With AM05, we obtain for intermetallic RhIn2 [P4/mmm] (keeping the CoIn2 lattice) a density of states within about 0.2 eV of the Fermi level of 0.430 states/eV per atom and a mean Fermi velocity of 8.104 10⁵ m/s.

With LDA, we obtain for calcium tin telluride (Ca2SnTe3) [P-3m1] a theoretical band gap of 1.19 eV.

Calculations on HfNb2Mo [P4/mmm] with optB88-vdW yield a density of states within about 0.2 eV of the Fermi level of 1.219 states/eV per atom and a mean Fermi velocity of 4.217 10⁵ m/s.

Calculations on rock-salt gallium(II) telluride (+2.25% shear, axes [001] and [110]) with PET-MAD-S 1.6 (machine-learned potential) (remark: without LO-TO splitting) yield a top optical phonon of 71 cm-1. Experiment gives unstrained GaTe (monoclinic, C2/m) a highest zone-centre phonon of 283.8 cm⁻¹ (angle-resolved polarized Raman).

Calculations on lanthanum platinum phosphide (LaPtP) [P63/mmc] with r2SCAN yield a resistivity from phonons at 300 K (in the basal plane) of 32.25 μΩ cm, a resistivity from phonons at 300 K (along c) of 93.04 μΩ cm, an electron-phonon coupling constant λ of 0.247 and an electrons' mean free path at 300 K of 8.040 nm.

With r²SCAN+D3(BJ)-ATM, we obtain for BiS2Sc3Te4 [R3m] a volume of 28.4 Å³/atom.

With r²SCAN+D4, we obtain for aluminum gallium telluride (AlGaTe5) [I-4] a hole mass (harmonic mean over directions) of 0.455 m_e and a highest zone-centre vibration of the computed cell of 328.1 cm⁻¹.

With r2SCAN, we obtain for Al2O3 [Cmc21] (+2% biaxial strain in the (001) plane) a longest distance from O to its first shell of neighbours of 1.818 Å and a strain normal to the (001) plane of -1.204 %.

With r2SCAN, we obtain for gallium tin oxide (GaSnO2) [R-3m] a density of 6.902 g/cm³, a mean distance to the nearest neighbour of 2.092 Å, a lattice constant a of 3.046 Å, a lattice constant c of 19.80 Å and a mean distance from the Ga site to its 6 nearest neighbours of 2.021 Å.

With r2SCAN, we obtain for intermetallic Hf3Co4Zn [R-3m] an energy of formation of -0.34 eV/atom.

With r2SCAN, we obtain for KH3N3C3O3Cl [R3m] (remark: without LO-TO splitting) a top optical phonon of 3349 cm-1.

With PET-MAD-S 1.6 (machine-learned potential), we obtain for LiCaAs [P-6m2] a shear modulus (Hill average) of 29.48 GPa, a Young's modulus (Hill average) of 72.49 GPa, an elastic constant C11 of 102.2 GPa, an elastic constant C12 of 30.51 GPa, an elastic constant C13 of 8.69 GPa and an elastic constant C33 of 103.3 GPa.

Calculations on yttrium aluminum indium nitride (YAlIn2N4) [P-42m] with PBEsol (remark: doubtful) yield a mean electronic relative permittivity of 7.031 and a long-wavelength refractive index (mean over directions) of 2.652.

Calculations on intermetallic BaMgAu2Zn2 [P-3m1] (keeping the BaMgAu2Al2 lattice) with r2SCAN yield a density of states within about 0.2 eV of the Fermi level of 0.517 states/eV per atom, a Drude plasma energy (mean over directions) of 5.388 eV, a Drude plasma energy (in the basal plane) of 6.466 eV, a resistivity times mean free path, ρλ (mean over directions) of 13.47 10⁻¹⁶ Ω m² and a resistivity times mean free path, ρλ (in the basal plane) of 9.666 10⁻¹⁶ Ω m².

Calculations on intermetallic Ca2NiPtGa [Imm2] with r2SCAN yield an energy of formation of -0.70 eV/atom.

With HSE06, we obtain for Ba2Se3Sr4Te3 [C2/m] a theoretical band gap of 2.49 eV.

With PBEsol, we obtain for pyrite-type PbO2 [Pa-3] (+4.5% shear strain between [110] and [001]) (remark: without LO-TO splitting) a top optical phonon of 541 cm-1. Experimentally, unstrained PbO2 (P42/mnm) has a highest zone-centre phonon of 653 cm⁻¹ (Raman).

Calculations on gallium aluminum bismuth antimonide (Ga3Al2Bi3Sb2) [C2] with PBEsol yield a volume of 30.6 Å³/atom.

With LDA, we obtain for Ba3Se2Sr3Te4 [C2] (remark: doubtful: it includes the strain energy of another functional's geometry) an energy of formation of -1.84 eV/atom.

Calculations on manganese zinc cobalt nitride (MnZn6CoN2) [I4/mmm] with PBEsol+SOC (remark: doubtful) yield a density of states within about 0.4 eV of the Fermi level of 0.443 states/eV per atom, a largest spin moment on one atom of 2.071 μB and a largest orbital moment on one atom, in size of 0.046 μB.

Calculations on InGaPSb [P3m1] (+4.5% shear strain between [0001] and [1-100]) with HISS yield a theoretical smallest direct gap of 0.913 eV, an energy relative to the unstrained cell of 5.162 meV/atom and a shear stress of 1.371 GPa.

With PBEsol, we obtain for VTa2Mo [P4/mmm] an elastic constant C13 of 164.7 GPa, an elastic constant C33 of 331.7 GPa, an elastic constant C44 of 31.95 GPa, a Drude plasma energy (mean over directions) of 7.610 eV, a Drude plasma energy (in the basal plane) of 7.580 eV and a Drude plasma energy (along c) of 7.670 eV.

With r2SCAN, we obtain for zirconium tungsten aluminum carbide (ZrW2AlC2) [P63/mmc] (keeping the ZrTa2AlC2 lattice) a mean distance to the nearest neighbour of 2.308 Å and a mean distance from the W site to its 3 nearest neighbours of 2.162 Å.

Calculations on CuPSe [Pnma] with r2SCAN yield a density of 4.965 g/cm³, a mean distance to the nearest neighbour of 2.224 Å, a lattice constant a of 11.52 Å, a lattice constant b of 3.722 Å, a lattice constant c of 5.415 Å and a mean distance from the Se site to its 4 nearest neighbours of 2.374 Å.